Computed values

AM05 run on ordered Na0.25Li0.75Cl (space group Imm2) finished: computed energy band gap = 5.37 eV
hybrid DFT (HSE06) run on monoclinic barium carbonate finished: computed energy band gap = 6.27 eV
HSE12s run on CoW (space group Pm-3m), at the lattice parameters of CoFe finished: computed energy band gap = 0.00 eV
QSGW run on cubic calcium zirconium hexafluoride (space group Fm-3m) finished: computed energy band gap = 13.29 eV
M08-SO run on SrCuAgSiSSe3 (space group P1) finished: computed energy band gap = 3.79 eV
M06-HF run on BeZnHg4TeSe5 (space group Cm) finished: computed energy band gap = 5.68 eV
r2SCAN+D3(BJ) run on Sr2ZnN2 (space group C2/m) finished: computed energy band gap = 0.65 eV
SCAN run on Ag2SnS2Te (space group Imm2) finished: computed energy band gap = 0.22 eV
DFT (PBEsol) run on caesium silver bismuth bromide (space group Fm-3m) finished: computed energy band gap = 1.10 eV [experimental value: band gap = 2.1 eV (double perovskite, indirect, approximate)]
optB86b-vdW run on K2CaBr4 (space group C2/m) finished: computed energy band gap = 4.21 eV
hybrid DFT (HSE06) run on Pt2Pd3 (space group I4/mmm), +0.5% biaxial strain in the (110) plane finished: computed energy band gap = 0.00 eV
QSGW run on KLiMgTe2 (space group I-4m2) finished: computed energy band gap = 3.97 eV
HISS run on Mo2IrRh (space group Cmmm) finished: computed energy band gap = 0.00 eV
DFT (PBEsol) run on rutile germanium oxide, [001]–[100] shear strain: +5.4% finished: computed energy band gap = 1.55 eV [experimental value: unstrained GeO2 (rutile, P42/mnm): band gap = 4.68 eV]
hybrid DFT (HSE06) run on In2CoNiSb2 (space group R3m), -1% biaxial strain in the (10-10) plane finished: computed energy band gap = 0.00 eV
hybrid DFT (HSE06) run on KSrRhH6 (space group F-43m), +2% biaxial strain in the (110) plane finished: computed energy band gap = 4.30 eV
HSE06+D3 run on HfS3 (space group P21/m) finished: computed energy band gap = 1.93 eV [experimental value: band gap = 2.45 eV (monoclinic P2_1/m, single crystal, UV-VIS absorption)]
HSE12 run on ordered Hf0.5Zr0.5SeTe (space group P-3m1), +1% isotropic strain within the (0001) plane finished: computed energy band gap = 0.00 eV
hybrid DFT (HSE06) run on InGaAlAs3 (space group P3m1), uniaxial strain ∥ [0001]: +1.5% finished: computed energy band gap = 0.93 eV
hybrid DFT (HSE06) run on Ti2GaGe3 (space group Amm2), +0.8% isotropic strain within the (001) plane finished: computed energy band gap = 0.00 eV
hybrid DFT (HSE06) run on BaCoSiO6 (space group P312), at the lattice parameters of BaIrSiO6 finished: computed energy band gap = 1.11 eV
DFT (r2SCAN) run on Zr2WNi (space group P4/mmm) finished: computed energy band gap = 0.00 eV
hybrid DFT (HSE06) run on ordered Mg0.25Cd0.75Se0.5Te0.5 (space group Amm2) finished: computed energy band gap = 1.64 eV
M05-2X run on AgCuIn2S4 (space group I-4) finished: computed energy band gap = 3.79 eV
hybrid DFT (HSE06) run on chalcopyrite CuBS2, +1% strain along [110], no Poisson relaxation finished: computed energy band gap = 2.78 eV [experimental value: CuBS2 (I-42d): optical gap = 3.61 eV (at an unstated temperature, by diffuse reflectance, on a powder)]
evGW0@PBEsol run on K4PdP2S8 (space group P-1) finished: computed energy band gap = 3.68 eV
DFT (PBEsol) run on La2Rh4CuNiB2 (space group I4/mmm) finished: computed energy band gap = 0.00 eV
HSE06+D3(BJ) run on cinnabar (mercury(II) sulfide), -4.5% isotropic strain within the (10-10) plane finished: computed energy band gap = 1.99 eV [experimental value: unstrained HgS (α (cinnabar, hexagonal), P3121): band gap = 2.0 eV]
HSE12s run on MoCu2Ni (space group P4/mmm) finished: computed energy band gap = 0.00 eV
HSEsol run on Pd5SnP (space group P4/mmm) finished: computed energy band gap = 0.00 eV
AM05 run on Ca3AlGa2Si2NbO14 (space group C2), uniaxial strain ∥ [100]: +0.5% finished: computed energy band gap = 3.78 eV
DFT (r2SCAN) run on Nb5WC3 (space group P3m1) finished: computed energy band gap = 0.00 eV